Simulation summary

compound & space group & case & functional & remark & result & observed \\
\hline
TiNbN₂ & Pmma, no. 51 & - & PET-OMat-S (machine-learned potential) & - & V/N 10.3 Å3/atom & - \\
Li₂PtIn & F4̄3m, no. 216 & - & rSCAN & - & formation energy -0.62 eV per atom & - \\
RbNa2LaI6 & R3 & - & DFT-r2SCAN & - & formation energy -1.77 eV per atom & - \\
ordered Ba₀.₅Ca₀.₅ZnSi & P3̄m1, no. 164 & on the lattice of BaCaZn2Ge2 & PET-OMAD-S (machine-learned potential) & without LO-TO splitting & highest optical phonon frequency at Γ 275 cm⁻¹ & - \\
Ta₈Al & I4/mmm, no. 139 & +1% biaxial strain in the (001) plane, other dimensions held & DFT-HSE06 & - & theoretical E_gap 0.00 eV & - \\
ZrTiAs & I4/mmm, no. 139 & at 10 GPa & DFT-PBEsol & - & theoretical E_gap 0.00 eV & - \\
V₂MoRu & P4/mmm, no. 123 & - & MACE-MPA-0 (machine-learned potential) & - & C44 76.46 GPa; Poisson's ratio (Voigt–Reuss–Hill average) 0.340; longitudinal wave velocity of the polycrystalline aggregate 6.699 km s⁻¹; transverse acoustic velocity v_T in polycrystalline form 3.301 km s⁻¹; Debye temperature from elastic constants 455.7 K & - \\
CuNbAl2 & P4/mmm & - & DFT (LDA) & - & formation energy -0.36 eV per atom & - \\
GaAl2N2As & Cm & - & DFT-PBEsol & - & V/N 13.9 Å3/atom & - \\
TaMo2N & C2/m & - & MACE-MPA-0 (machine-learned potential) & - & V/N 13.6 Å3/atom & - \\
Y₂ScRh₃Ni₆ & C2/m, no. 12 & - & DFT-PBEsol & - & incompressibility 158 GPa & - \\
LaIn₂BiTe₄ & P2/m, no. 10 & - & DFT (LDA) & - & Voigt–Reuss–Hill shear modulus 19.89 GPa; Hill-averaged Young's modulus 50.19 GPa; Poisson's ratio (Voigt–Reuss–Hill average) 0.262; longitudinal wave velocity of the polycrystalline aggregate 3.007 km s⁻¹; transverse acoustic velocity v_T in polycrystalline form 1.708 km s⁻¹; Debye temperature from elastic constants 176.1 K & - \\
CuNi4Zn5 & P4/mmm & - & MACE-MPA-0 (machine-learned potential) & - & Voigt–Reuss–Hill shear modulus 51.29 GPa; Hill-averaged Young's modulus 136.9 GPa; C11 202.2 GPa; C12 77.43 GPa; C13 130.4 GPa; C33 158.4 GPa & - \\
Sc₂AgSn & Fm3̄m, no. 225 & - & PET-OMAD-S (machine-learned potential) & - & incompressibility 81 GPa & - \\
Cd4Zn3S6Se & R3m & +1% biaxial strain in the (0001) plane, other dimensions held & DFT-HSE06 & - & mean nearest-neighbor separation 2.460 Å; shortest Se–X distance (X in the first shell) 2.468 Å; distance from Se to its farthest first-shell neighbor 2.601 Å & - \\
ordered W₀.₅Mo₀.₅Si & P6̄m2, no. 187 & - & BEEF-vdW & - & theoretical E_gap 0.00 eV & - \\
Cs₂NaInBr₆ & Fm3̄m, no. 225 & - & DFT-r2SCAN & - & theoretical E_gap 2.45 eV & - \\
ordered ZnZr₀.₅Ti₀.₅ & P4mm, no. 99 & - & DFT-PBEsol & - & incompressibility 107 GPa & - \\
PbO2 & Pnnm & at 4.5 GPa & DFT-PBEsol & without LO-TO splitting & highest optical phonon frequency at Γ 641 cm⁻¹ & PbO2 (P42/mnm) at ambient pressure: highest zone-centre phonon = 653 cm⁻¹ (Raman) \\
cubic antiperovskite Ca₃SiO & - & - & SevenNet-l3i5 (machine-learned potential) & - & highest zone-center phonon frequency of the computed cell 333.7 cm⁻¹ & - \\
ScVO₄ & P2/c, no. 13 & at 6 GPa & DFT-HSE06 & - & theoretical E_gap 3.36 eV & ScVO4 (I41/amd) at ambient pressure: optical gap = 3.49 eV (77 K, lowest band of the luminescence excitation spectrum) \\
Ga₂Al₅As₂Sb₅ & R3m, no. 160 & +2.4% uniaxial strain along [0001] & Hartree-Fock & - & strain-induced change in total energy 6.609 meV atom⁻¹; axial stress under uniaxial loading (tensile positive) 3.084 GPa & - \\
Cd2Mg3S2Te3 & R3m & +2% biaxial strain in the (0001) plane & DFT-HSE06 & - & lowest q = 0 optical phonon frequency ν_opt (minus sign if imaginary) 26.00 cm⁻¹ & - \\
Cs2AgNbSe4 & Fddd & - & DFT-HSE06 & - & theoretical E_gap 2.71 eV & - \\
δ′-Ti₂N & I4₁/amd, no. 141 & +2% biaxial strain in the (001) plane & rSCAN & - & average DOS within approximately ±0.2 eV of the Fermi level 0.469 states/eV per atom & - \\
Ba₂SrMoO₆ & Fm3̄m, no. 225 & - & DFT-PBEsol & - & conduction-band effective mass 0.76 m_0 & - \\
NaICl2 & P63/mmc & - & DFT-HSE06 & - & theoretical E_gap 2.58 eV & - \\
HgAlSeI & P3m1, no. 156 & - & DFT-r2SCAN & - & theoretical E_gap 1.43 eV & - \\
CdZnGaAl₂ & I4mm, no. 107 & - & DFT-r2SCAN & - & formation energy 0.08 eV per atom & - \\
Sc₂AgGa & Fm3̄m, no. 225 & - & r2SCAN+rVV10 & - & average DOS within approximately ±0.2 eV of the Fermi level 0.619 states/eV per atom; average Fermi velocity 3.310 10⁵ m/s & - \\
B19 TiPt & Pmma, no. 51 & +2.25% shear strain between [100] and [010] & MEAM (force field) & - & lowest q = 0 optical phonon frequency ν_opt (minus sign if imaginary) 95.98 cm⁻¹ & - \\
Na3Ag3SbAs & R3m & - & BLYP & - & V/N 26.9 Å3/atom & - \\